Simulation summary

CaLa3Al6Th4Si6O10 in R3m / r2SCAN meta-GGA / V/N 18.1 Å3/atom
LiAl2O4H in R-3m / r2SCAN meta-GGA / V/N 7.9 Å3/atom
In2AsP in I-42d / HSE06 hybrid DFT / V/N 27.1 Å3/atom
Cu3VSe4 in P-43m / r2SCAN meta-GGA / V/N 21.7 Å3/atom
RuRh3 in R-3m / DFT (PBEsol) / V/N 13.5 Å3/atom
Cs2SnTe3 in C2/m / r2SCAN+rVV10 / V/N 46.5 Å3/atom
H4BN in Amm2 / r2SCAN+rVV10 / V/N 8.0 Å3/atom; vs expt.: H4BN (Pbcm): volume = 8.30 Å³/atom (180 K, diffraction)
Zr5N4 in P-3m1 / r2SCAN+D4 / V/N 13.4 Å3/atom
MgTaN2 in R-3m / r2SCAN meta-GGA / V/N 10.4 Å3/atom
LaY2Ga in P4/mmm / r2SCAN meta-GGA / V/N 28.9 Å3/atom
ScFeCo4ZnGa in I41md / DFT (PBEsol) / V/N 11.8 Å3/atom
CoFeAu2O4 in R-3m / r2SCAN+U / V/N 11.7 Å3/atom